r2SCAN meta-GGA run on Mg4V3O10(AsO4) (Cm, #8) (remark: without LO-TO splitting) finished: highest Γ-point phonon frequency = 988 cm-1
r2SCAN+rVV10 run on La2BCN (I4mm, #107) finished: net magnetization = 0.0 Bohr magnetons per atom
HSE06 hybrid DFT run on K3NaP2O6F2 (P-3m1, #164) finished: volume = 15 A^3/atom [measured: volume 15.14 Å³/atom (diffraction)]
HSE06 hybrid DFT run on AlBN2 (Pmc21) finished: calculated minimum direct band gap = 6.08 eV, volumetric mass density = 3.43 g/cm³, decomposition energy ΔE_d (compound minus competing phases) = 291 meV/atom
isotropic Eliashberg theory in PBEsol run on ε-hafnium dihydride finished: superconducting T_c within the isotropic approximation to Eliashberg theory = 0.0 K
r2SCAN+rVV10 run on thallium(I) chloride (Cmcm, #63) finished: volumetric mass density = 6.54 g/cm³, decomposition energy ΔE_d (compound minus competing phases) = 27 meV/atom, E_coh = 3.02 eV/atom [measured: TlCl (Pm-3m): cohesive energy 508 kJ/mol (heats of formation); TlCl (cubic, Pm-3m): density 7 g/cm³ (293 K)]
r2SCAN meta-GGA run on anti-CdI2-type dititanium oxide finished: volume = 12 A^3/atom
r2SCAN meta-GGA run on CsNaCdO2 (I-4m2, #119) finished: effective hole mass m_h* along the direction of largest mass = 5.20 m_0, DOS effective mass m_d* for holes = 9.23 m_0, vertical energy spacing from the valence band edge to the next band below = 0.33 eV, minimum splitting between the top two valence bands near the VBM = 0.10 eV